With HSE06 hybrid DFT, we obtain for K2Sn3O7 (space group Pnma, No. 62) a calculated energy gap of 3.58 eV.

Calculations on Zr2NiGe2 (space group C2/m) with r2SCAN meta-GGA yield a particle elongation (Gibbs–Wulff construction) of 1.08, an equilibrium crystal shape (ECS) flatness of 1.04, a fraction of the Wulff shape covered by the predominant {hkl} family of 22 %, a surface energy weighted by Wulff facet area fractions of 1.787 J m-2, a 5 nm particle formation energy of -0.607 eV atom⁻¹ and a degree of sphericity of the equilibrium crystal habit of 0.95.

Calculations on CaLaNi2Pb2 (space group P-3m1) with r2SCAN meta-GGA (remark: the magnetic order is undecided) yield a net magnetization of 0.00 μB/atom.

With a hybrid's calculation of manganese's light (HSE06 ΔSCF on r2SCAN+U's structure, scaled to measurement), we obtain for ilmenite-type MgGeO3 (space group R-3) an Eem(Mn²⁺) of 1.819 eV.

Calculations on zirconium trisulfide (space group P21/m, No. 11) with an optimally tuned hybrid (PBE-based) yield a SR exact-exchange weight from optimal tuning of 24.1 % and a WF spread Ω for the orbital used to tune the hybrid of 2.38 Å².

With r2SCAN, against HSE06's band edges, we obtain for Mg on Zr's site in Zr3TiO8 (space group I-42m) an acceptor energy level EA measured from the top of the valence band of 1.18 eV, an ionisation energy of the defect's deepest level with respect to the closer band edge of 1.18 eV, a defect luminescence band maximum of 2.97 eV and a classical barrier for nonradiative carrier capture of 1.77 eV.

Calculations on TlMgBr3 (space group Cmcm, No. 63) with r2SCAN meta-GGA yield a net magnetization of 0.00 μB/atom.

Calculations on a H interstitial (H_i) in Ag2HgGeTeSe3 (space group Cm, No. 8) with the study of a defect in HSE06 (with r2SCAN+rVV10's lattice and size correction) yield a HSE06 defect formation energy of interstitial hydrogen in the +1 charge state (Fermi level at the VBM, H2 gas reservoir) of 0.85 eV.

With r2SCAN meta-GGA, we obtain for the (301) surface of Cu8Au (space group I4/mmm) a work function φ of 4.90 eV.

Calculations on double perovskite Ba2MnMoO6 with r2SCAN+U yield a calculated density of 6.28 g/cm3 and a decomposition energy (negative if stable) of -37 meV per atom.

Calculations on Bi4As2Se3 (space group P-3m1, No. 164) with HSE06 hybrid DFT (remark: without spin-orbit coupling) yield a calculated energy gap of 0.62 eV.

With DD-RSH-CAM with spin-orbit coupling, we obtain for strontium zinc niobate (space group P-3m1, No. 164) a calculated DD-RSH-CAM minimum direct gap minus fundamental gap of 0.28 eV.

Calculations on the (130) surface of BiMg2VO6 (space group Cmcm, No. 63) with r2SCAN meta-GGA yield a surface energy γ of 0.74 J m-2.

With r2SCAN meta-GGA, we obtain for the (001) surface of Cu2CdSnSeS3 (space group Cm, No. 8) (remark: may be polar) a surface energy γ of 0.91 J m-2.

With r2SCAN meta-GGA, we obtain for the (110) surface of SrPbGeO4 (space group P212121, No. 19) (remark: perhaps lowered by a distortion) a surface energy γ of 0.77 J m-2.

With r2SCAN+rVV10, we obtain for the (110) surface of RuIn32As7P24 (space group P1, No. 1) a surface energy γ of 0.78 J m-2.

With r2SCAN+rVV10, we obtain for FeCuAl (space group P4/nmm) a cell volume per atom of 12.2 Å^3/atom.

With the study of a defect (r2SCAN, against HSE06's band edges), we obtain for Sb on Se's site in TeSeO4 (space group Ima2) a defect formation energy at mid-gap under the most favorable growth conditions of 0.54 eV.

With r2SCAN meta-GGA, we obtain for ferric vanadate (space group Cmcm, No. 63) an E_form of -2.15 eV atom⁻¹. Experiment gives FeVO4 (P-1) a formation enthalpy of -277.72 kcal/mol (298 K).

Calculations on the (101) surface of In2O(PO4) (space group P-1) with r2SCAN meta-GGA yield a surface energy γ of 0.80 J m-2.

With r2SCAN+rVV10, we obtain for Ag3BiTe4 (space group C2/m, No. 12) a calculated density of 7.42 g/cm3, a decomposition energy (negative if stable) of 48 meV per atom, a cohesive energy of 2.84 eV atom⁻¹ and a DOS at EF of 0.06 per eV per atom.

Calculations on magnesium nitride (space group Pmma, No. 51) with r2SCAN+rVV10 yield a particle elongation (Gibbs–Wulff construction) of 1.01, an equilibrium crystal shape (ECS) flatness of 1.108, a fraction of the Wulff shape covered by the predominant {hkl} family of 52 %, a surface energy weighted by Wulff facet area fractions of 1.25 J m-2, a 5 nm particle formation energy of -0.732 eV atom⁻¹ and a degree of sphericity of the equilibrium crystal habit of 0.87.

Calculations on Pr2Zn2I (space group P63/mmc, No. 194) with r2SCAN+rVV10 (remark: 4f moments left out) yield a max. atomic moment of 0.16 μ_B, a magnetisation μ0M of 0.00 T, a spin polarization ratio at the Fermi energy (absolute value) of 0.00 % and an E(lowest non-FM order) − E(FM) of -6 meV per magnetic atom.

Calculations on a vanadium-for-Ga substitution in GaGeO3 (space group P-31m, No. 162) with the study of a defect (r2SCAN, along one configuration coordinate) yield a defect luminescence FWHM at 300 K of 0.59 eV and a Huang–Rhys parameter S of the defect center of 8.5.

With r2SCAN+rVV10, we obtain for Nb2PdSe6 (space group C2/m, No. 12) a shear modulus of elasticity of 22 GPa and a tensile modulus of 56 GPa.

With r2SCAN meta-GGA, we obtain for Nb5Ge (space group Cmmm, No. 65) a calculated density of 8.51 g/cm3, a decomposition energy (negative if stable) of 65 meV per atom and a DOS at EF of 0.70 per eV per atom.

With r2SCAN+rVV10, we obtain for Al3O3N (space group R-3m, No. 166) a calculated density of 3.75 g/cm3, a decomposition energy (negative if stable) of 58 meV per atom and a cohesive energy of 6.34 eV atom⁻¹. When Al3O3N (cubic, Fd-3m) is measured, the density is 3.78 g/cm³ (calculated from lattice parameter).

With r2SCAN meta-GGA, we obtain for the (112) surface of ZrVW (space group Imma, No. 74) a surface energy γ of 2.59 J m-2.

Calculations on ZrSn2 (space group Fddd, No. 70) with r2SCAN meta-GGA yield a calculated density of 7.98 g/cm3, a decomposition energy (negative if stable) of -45 meV per atom, a cohesive energy of 4.51 eV atom⁻¹ and a DOS at EF of 0.34 per eV per atom.

With r2SCAN meta-GGA, we obtain for LaRh6AlGe3 (space group P-6m2, No. 187) a shear modulus of elasticity of 80 GPa and a tensile modulus of 209 GPa.

Calculations on Al7Si16AsO48 (space group P1, No. 1) with r2SCAN+rVV10 yield a calculated density of 2.89 g/cm3, a decomposition energy (negative if stable) of 86 meV per atom and a cohesive energy of 6.22 eV atom⁻¹.

Calculations on ScPd4Cd3 (space group I4/mmm, No. 139) with r2SCAN meta-GGA yield a cell volume per atom of 17.0 Å^3/atom.